Simulation summary

formula; symmetry; case; method; remark; bulk modulus [GPa]; observed
ScTaC2; R-3m, No. 166; -; SevenNet-0 (machine-learned potential); -; 242; -
Mg3ZnO4; Cmmm; -; RPBE; -; 146; -
CaCdI4; P2/m, No. 10; -; PET-OMat-S+D3(BJ) (machine-learned potential); -; 15; -
tetragonal GeO2; -; -; DFT-PBEsol; -; 229; bulk modulus 247 GPa (powder, diamond-anvil X-ray diffraction)
Co7Ir3; P3m1, No. 156; -; PET-OMat-S (machine-learned potential); -; 196; -
Sn2SSe; P4/mmm; on the lattice of Pb2SSe; PET-OMAD-S (machine-learned potential); -; 33; -
Al; -; -; DFT (LDA); -; 85; bulk modulus 70 GPa (approximate)
HfVN2; P-6m2; -; PET-OMAD-S (machine-learned potential); -; 276; -
NiCuZn2; Pmmm, No. 47; -; vdW-DF-cx; -; 151; -
Fe5Ni3; Cmmm; -; EAM (force field); doubtful: it relaxed to a cell whose proportions differ from the given one's by over 8%; 151; -
CuAlSSe; Cc, No. 9; -; SevenNet-0 (machine-learned potential); -; 68; -
V2WTa; Fm-3m, No. 225; -; DFT-PBEsol; -; 232; -
HfZrGe2O8; C222, No. 21; -; CHGNet 0.3.0 (machine-learned potential); -; 166; -
ZrTiO4; I-4m2, No. 119; -; rigid-ion Morse (force field); -; 194; ZrTiO4 (columbite-type (alpha-PbO2), disordered cations, Pbcn): bulk modulus 144 GPa (ceramic, 300 K, high-pressure x-ray diffraction)
Al4C2TeSe; R3m, No. 160; -; PET-OMAD-S (machine-learned potential); -; 72; -
Al3P2As; P3m1, No. 156; -; GFN1-xTB (tight binding); -; 69; -
Ge3C5; P-43m, No. 215; -; PET-OMat-S (machine-learned potential); -; 201; -
CdO; Fm-3m, No. 225; -; AM05; -; 139; bulk modulus 150 GPa (powder, high-pressure X-ray diffraction)
Pb2AlNbO6; P4/mmm; -; MACE-MPA-0 (machine-learned potential); -; 166; -
InAl2As3; P3m1, No. 156; in the InAl2Sb3 lattice; PET-MAD-S 1.6 (machine-learned potential); -; 22; -
In6Se7; P21/m, No. 11; -; PET-OMAD-S (machine-learned potential); -; 37; -
TiV4Mo; F-43m, No. 216; -; PET-OMAD-S (machine-learned potential); -; 177; -
PtPdTe2Se2; P3m1; -; PET-MAD-S 1.6 (machine-learned potential); -; 41; -
antiperovskite Sc3BIn; -; -; DFT-PBE; -; 78; -
HfSiC2; P-6m2, No. 187; -; r2SCAN+rVV10; -; 159; -
Ga4AlAs5; I-4m2, No. 119; -; GFN1-xTB (tight binding); -; 54; -
ScInN2; C2/m, No. 12; -; DFT-PBEsol; -; 195; -
wurtzite AlAs; P63mc; -; GFN1-xTB (tight binding); -; 67; AlAs (zincblende, F-43m): bulk modulus 77 GPa
Sc2YN3; P-3m1, No. 164; -; PET-MAD-S 1.6 (machine-learned potential); -; 171; -
Nb2S3Se; P3m1; -; PBE+D3(BJ); -; 55; -
Zr3Ti3CrN7; Cm, No. 8; -; MACE-MPA-0 (machine-learned potential); -; 235; -
Cu2ZnSiSe4; I-4; -; PET-OMat-S (machine-learned potential); -; 63; -